Calculated properties

formula & space group & case & experiment & functional & remark & calculated band gap [eV] \\
\hline
B$_2$NSb & Cm, #8 & - & - & r2SCAN & - & 0.00 \\
Cs$_2$Cu$_2$TiSe$_4$ & P4$_2$/mcm, #132 & (001) biaxial strain, ε = -1% & - & LDA & - & 1.32 \\
CSiO4 & Cmmm & - & - & GW (G0W0@PBE) & - & 2.97 \\
CoAs & P6$_3$/mmc, #194 & - & CoAs (Pnma): band gap = 0 eV (a metal, no gap) & SCAN & - & 0.00 \\
Ni3SeO6 & R3 & - & - & HSE06 & not the ground state & 1.70 \\
GeSiO$_4$ & F-43m, #216 & - & - & HSE06@PBE & - & 6.20 \\
Li7NbO6 & R3 & +1% biaxial strain in the (10-10) plane & - & PBE & - & 3.79 \\
Li$_3$RuNi$_3$O$_8$ & R-3m, #166 & - & - & PBEsol & - & 0.00 \\